{"formula": "InGaPAs", "sg": "Pmn21", "case": "-1% biaxial strain in the (001) plane", "xc": "PBE", "effective mass of electrons [m₀]": 0.03}
{"formula": "Ca2LaCP", "sg": "P4mm", "case": "at 4 GPa", "xc": "r2SCAN", "remark": "doubtful: the cell's symmetry or starting geometry may have kept it from a lower structure", "average DOS within approximately ±0.2 eV of the Fermi level [states/eV per atom]": 0.252}
{"formula": "GaSbSe2Te", "sg": "R3m", "xc": "LDA", "ΔE_f [eV per atom]": -0.22}
{"formula": "trigonal BAl5N5P", "sg": "P3m1", "xc": "LDA", "calculated VBM–CBM gap [eV]": 1.49}
{"formula": "paraelectric LiNbO3", "sg": "R-3c", "case": "-4.5% biaxial strain in the (0001) plane", "xc": "PBEsol", "a-axis length [Å]": 4.950, "unit-cell edge length c [Å]": 14.16, "ρ [g/cm³]": 4.902, "mean NN distance [Å]": 1.860, "minimum distance from Li to its nearest neighbors [Å]": 1.835, "longest Li–X distance (X = first-shell neighbor) [Å]": 1.835, "expt.": "unstrained LiNbO3 (R-3c): a = 5.138, c = 13.499 Å (diffraction); unstrained LiNbO3 (R3c): density 4.64 g/cm³ (298 K)"}
{"formula": "cuprite (Cu2O)", "case": "under +4.5% shear between [001] and [110]", "xc": "PBE", "remark": "without LO-TO splitting", "ω_max(Γ) [cm^-1]": 613, "expt.": "unstrained Cu2O (cuprite, Pn-3m): highest zone-centre phonon 605 cm⁻¹ (single crystal, infrared reflectance with Kramers-Kronig transformation)"}
{"formula": "orthorhombic LiAgGeO3", "sg": "Pmm2", "case": "+1% strain along the [001] axis, no transverse cell relaxation", "xc": "vdW-DF-cx", "calculated min. direct gap [eV]": 1.020}
{"formula": "orthorhombic Ni2GeSi", "sg": "Pmm2", "xc": "PET-OMat-S (machine-learned potential)", "ΔE_f [eV per atom]": -0.30}
{"formula": "trigonal Al2SeS", "sg": "P-3m1", "case": "same cell size and shape as Ga2SeS", "xc": "LDA", "Voigt–Reuss–Hill shear modulus [GPa]": 23.06, "VRH Young's modulus [GPa]": 57.93, "elastic constant C11 [GPa]": 105.2, "elastic constant C12 [GPa]": 27.79, "elastic constant C13 [GPa]": 15.76}
{"formula": "ZrVS4", "case": "2D sheet", "xc": "LDA", "average DOS within approximately ±0.2 eV of the Fermi level [states/eV per atom]": 0.628, "spin polarization near E_F [%]": 37.10, "largest local magnetic moment (spin contribution) [Bohr magnetons]": 0.527}
{"formula": "monoclinic InAl2N3", "sg": "Cm", "xc": "PET-OMat-S (machine-learned potential)", "average volume per atom [A^3/atom]": 12.3}
{"formula": "cubic MoC", "sg": "F-43m", "xc": "PBE", "ρ [g/cm³]": 6.962, "mean NN distance [Å]": 2.030, "a-axis length [Å]": 4.688, "average distance from the Mo site to its 4 nearest neighbors [Å]": 2.030, "expt.": "MoC (hexagonal): density 8.8 g/cm³ (theoretical (fully dense), approximate)"}
{"formula": "monoclinic Al8P3As5", "sg": "Pm", "xc": "PET-OMat-S (machine-learned potential)", "bulk modulus B_0 [GPa]": 72}
{"formula": "PbSi4C7", "sg": "P-6", "xc": "GFN1-xTB (tight binding)", "orientationally averaged effective hole mass (harmonic average) [m₀]": 0.441}
{"formula": "trigonal InBN2", "sg": "P3m1", "xc": "rev-vdW-DF2", "average volume per atom [A^3/atom]": 13.0}
{"formula": "tetragonal MgHgI4", "sg": "P-4m2", "xc": "PBE+D3(BJ)", "lowest Γ-point phonon frequency excluding acoustic modes (imaginary reported as negative) [cm^-1]": 15.65}